DFT results

Q: What does r2SCAN meta-GGA give for Ge(Ti) in cubic SrTiO3 (remark: this charge state isn't settled)?
A: The Q_Bader(Ge), q = +2 is 2.58 e.

In the lab, Li2AuGe (F-43m) shows a = 6.17 Å (diffraction).
Task: estimate the RPBE result for Li2AuGe [F-43m].
Answer: unit cell dimension a 6.313 Å